DFT results

With PET-OMat-S+D3(BJ) (machine-learned potential), we obtain for Y2ScAlN4 (space group I4/mmm, #139) (remark: doubtful: the cell and its end members may not have kept one structure) an enthalpy of mixing ΔH_mix from the P4/mmm end members YScN2 and YAlN2 of 6.017 meV per atom.
In experiments on GaTe (C2/m), the band gap is 1.67 eV (nanostructure, 4 layers, room-temperature photoluminescence peak). Calculations on a two-dimensional structure of ε-GaTe (space group P-6m2, #187) (2L) with HSE06@PBE yield a theoretical band gap Eg of 1.38 eV.